L12 PdCu₃, ε_[110] = -1.5%, uniaxial; r²SCAN; atomic volume: 12 Å3/atom [lab value: unstrained PdCu3 (Pm-3m): volume = 12.56 Å³/atom (diffraction)]
SrAg2Al2 (space group P4/nmm); HSEsol; bulk modulus B_0: 65 GPa
MnFe6Co (space group P4/mmm); SevenNet-l3i5 (machine-learned potential); polycrystalline shear modulus in the Voigt-Reuss-Hill approximation: 60.51 GPa; polycrystalline Young's modulus (Hill): 156.5 GPa; c11: 305.7 GPa; c12: 23.89 GPa; c13: 110.2 GPa; c33: 117.4 GPa
Pb₃CdTe₄ (space group R3̄m, no. 166); r²SCAN; enthalpy of formation: -0.5 eV per atom
In₃PAs₂ (space group Immm, no. 71); HSE06; density of states within about 0.2 eV of the Fermi energy: 0.477 states/eV per atom
BaCa₅ZrO₈ (space group Immm, no. 71); AM05 (remark: doubtful: it includes the strain energy of another functional's geometry); enthalpy of formation: -3.1 eV per atom
C₁₃H₁₀N₄O₅ (space group C2, no. 5); r2SCAN+D3(BJ); unit-cell edge length a: 20.42 angstrom; b lattice parameter: 4.722 angstrom; lattice parameter c: 6.635 angstrom; ρ_calc: 1.648 g/cm^3; average nearest-neighbour interatomic distance: 1.148 angstrom; ∠(a, c) of the conventional cell: 107.8 ° [lab value: a = 20.95, b = 4.712, c = 6.715 Å (single crystal, single-crystal X-ray diffraction, on the paper's own axes)]
Pb₅ZnSeTe₅ (space group P3m1, no. 156); r²SCAN; enthalpy of formation: -0.5 eV per atom